Simulation summary

hexagonal MoP (space group #194) was studied in DFT-LDA (remark: doubtful: it includes the strain energy of another functional's geometry), where its E_f equals -0.73 eV atom⁻¹. Within r2SCAN meta-GGA, hexagonal ordered Nb0.5Ta0.5N (space group #187) is found to have a density ρ of 11.56 g/cm3, an average nearest-neighbour interatomic distance of 2.227 angstrom, a lattice constant a of 2.947 angstrom, a lattice parameter c of 5.767 angstrom and an average distance from the Ta site to its 6 nearest neighbors of 2.224 angstrom. Within GGA-PBEsol, Li2TaNbO6 (space group R3) (+2% uniaxial strain along [0001], other dimensions held) is found to have a direction-averaged hole mass mh (harmonic mean) of 1.849 m₀, a strain energy of 2.903 meV atom⁻¹ and a σ_uniaxial (tensile > 0) of 4.935 GPa. Within HSE06@PBE, GaInO3 II is found to have a calculated bandgap energy of 3.13 eV. Experimentally, GaInO3 (β-Ga2O3 type, C2/m) has a band gap of 3.3 eV (approximate). Within PBE+D3(BJ), monoclinic Pt3HfTe8 (space group #12) is found to have an average distance from the Te site to its 3 nearest neighbors of 2.758 angstrom. Within GGA-PBE, diamond cubic Si (space group Fd-3m) is found to have a V/N of 20.4 Å^3/atom. In the lab, Si (Fd-3m) shows a volume of 20.02 Å³/atom (300 K, diffraction). monoclinic Mo2WTa (space group #10) was studied in GGA-PBE, where its E_f equals -0.09 eV atom⁻¹. Within DFT-LDA, orthorhombic ordered MoS0.5Se1.5 (space group #44) is found to have a V/N of 19.0 Å^3/atom.